First-principles data

According to DFT-PBE, ordered Ta0.5Nb0.5N [Pmm2, No. 25] has a heat of formation of -1.12 eV per atom. At the rev-vdW-DF2 level, a 2D sheet of orthorhombic GeSe (3-layer stack) shows a VBM depth below vacuum of 4.78 eV. When GeSe (orthorhombic (GeS-type, Pnma)) is measured, the ionisation energy is 5.47 eV (photoemission).